Simulation summary

At the a Pourbaix diagram (r2SCAN, with tabulated energies of ions and oxides) level, LuPdAs (P$\bar{6}$2m) (pH: 7) shows a ΔG$_{pbx}$ (pH 7, 1.23 V) of 4.13 eV atom⁻¹, an atomic fraction lost to dissolution or gas evolution at pH 7 and 1.23 V (excluding O and H) of 0.0 % and a volume of oxygen-bearing solid decomposition products relative to the original volume at 1.23 V and pH 7 of 1.8.